We ran DFT-HSE06 on KSSeTl (space group Ima2, #46) and found that its calculated minimum direct band gap is 2.132 eV. When rocksalt barium monoxide (+1% biaxial strain in the (001) plane) is calculated with DFT-HSE06, the calculated minimum direct band gap is 3.208 eV. Measurements on unstrained BaO (NaCl type, Fm-3m) find a smallest direct gap of 3.98 eV (single crystal, 2 K, direct gap at X point). When scandium tantalate (space group P21/c, #14) is calculated with DFT-HSE06, the calculated minimum direct band gap is 4.209 eV and the directionally averaged hole effective mass (harmonic mean) is 2.377 m0. We ran DFT-HSE06 on B2InN2P (space group I-4m2, #119) and found that its calculated minimum direct band gap is 1.009 eV. We ran revM06 on As3Ga2In (space group Cmc21, #36) and found that its calculated minimum direct band gap is 2.218 eV. We ran DFT-PBEsol on lanthanum gallate (space group P63/mmc, #194) and found that its calculated minimum direct band gap is 2.680 eV. When LaGaO3 (Pnma) is measured, the band gap is 4.4 eV. We ran sX-LDA on cinnabar-type mercuric selenide and found that its calculated minimum direct band gap is 1.398 eV. In experiments on HgSe (F-43m), the band gap is 0.0 eV (zero-gap material). When HgMg4Te5 (space group R3m, #160) is calculated with PBEsol0+SOC, the calculated minimum direct band gap is 1.865 eV. We ran DFT (LDA) on Ga5Al3TeSe7 (space group P3m1) and found that its calculated minimum direct band gap is 0.417 eV. We ran DFT-HSE06 on Ge2Si (space group I-4m2) (+3% shear strain between [001] and [110]) and found that its calculated minimum direct band gap is 0.956 eV. When GeO4Si (space group P1, #1) (at 6 GPa) is calculated with DFT-HSE06, the calculated minimum direct band gap is 6.644 eV. When cesium hydrogen sulfide (space group P21/m, #11) is calculated with r2SCAN+D3(BJ)-ATM, the calculated minimum direct band gap is 3.713 eV. When magnesium germanium nitride (space group R-3m, #166) (+3% biaxial strain in the (10-10) plane, other dimensions held) is calculated with DFT-HSE06, the calculated minimum direct band gap is 3.766 eV. Measurements on MgGeN2 (Pna21) find a band gap of 4.28 eV (film, optical transmittance). We ran DFT-HSE06 on scheelite-type lanthanum arsenate (at 1.5 GPa) and found that its calculated minimum direct band gap is 6.339 eV. We ran DFT-HSE06 on magnesium sulphate (space group I-4, #82) (+1% uniaxial strain along [001], other dimensions held) and found that its calculated minimum direct band gap is 7.381 eV, its E_strain is -0.241 meV per atom and its uniaxial normal stress (compression negative) is 0.341 GPa. We ran M06-SX on SiSn (space group P-6m2, #187) (+2% biaxial strain in the (0001) plane) and found that its calculated minimum direct band gap is 0.410 eV.